crystal; symmetry; case; functional; remark; result; measured
MgNiSi; P4/nmm; (100) surface, 5.8 Å film; HSE; -; theoretical electronic band gap 0.00 eV; -
ZrMoZn4; No. 216; neutral vacant Zn site, 24-atom cell, from the pure elements; r²SCAN; -; defect formation energy 2.06 eV; -
Ca2In5Ga; No. 139; -; GGA-PBEsol; -; D(E) averaged from about 0.4 eV below to about 0.4 eV above EF 0.486 states/eV per atom; -
Ga2Al3P5; C2; (100) surface, 17.3 Å film; HSE; -; "⟨dNN⟩ 2.344 angstrom; distance between the top and bottom atomic planes of the slab 16.53 angstrom; separation of the closest pair of atoms 2.293 angstrom"; -
HfGaF5; No. 15; Nb at the Hf position, 1 in 4; GGA-PBEsol; -; cell spin magnetic moment 1 μB; -
Zr2TiSi2; No. 127; -; GGA-PBEsol; -; volume 17.2 Å³ per atom; -
Ca2Au3Zn4Al; C222; Cd substituting for Zn (site 1 of 3), 1 in 12; HSE; -; D(E) averaged from about 0.4 eV below to about 0.4 eV above EF 0.353 states/eV per atom; -
hexagonal lanthanum oxide; No. 164; Sc at the La position, 1 in 18; B3PW91; -; "theoretical largest energy gap near the Fermi level 5.625 eV; theoretical occupied-unoccupied gap 5.625 eV"; undoped La2O3 (P-3m1): band gap = 5.4 eV
Ru7Rh5; P3m1; -; HISS; doubtful: the cells may be in different spin or electronic states, so their differences needn't come from the stated change; D(E) averaged from about 0.4 eV below to about 0.4 eV above EF 0.774 states/eV per atom; -
(1 1 0) defect wurtzite HC2N3 surface; -; 11.6 Å film; HSE12s; -; theoretical electronic band gap 4.63 eV; -
chalcopyrite silver indium sulfide; No. 122; Hf at the Ag position, 1 in 8; HSE; -; "theoretical largest energy gap near the Fermi level 0.984 eV; theoretical occupied-unoccupied gap 0.000 eV"; undoped AgInS2 (I-42d): band gap = 1.87 eV (300 K)
(0 0 1) RuPt2 surface; No. 139; 11.7 Å film; HISS; -; electron work function 5.46 eV; -
NaSc2BiO6; No. 146; neutral Na-on-Bi antisite, 40-atom cell; rev-vdW-DF2; -; "cell spin magnetic moment 4 μB; largest local spin magnetic moment μ_spin 0.622 μB"; -
K2NiF4-type distrontium ruthenate; -; -; HISS+SOC; doubtful; theoretical min. direct gap 2.054 eV; -
Ag3VS3Se; No. 160; -; GGA-PBEsol; doubtful; effective mass of electrons 4.07 m_0; -
(1 0 1) tetragonal calcium chloride surface; -; 6.9 Å film; HSE; -; theoretical min. direct gap 6.291 eV; bulk CaCl2 (Pnnm): band gap = 10.5 eV (single crystal, XPS and quantum yield)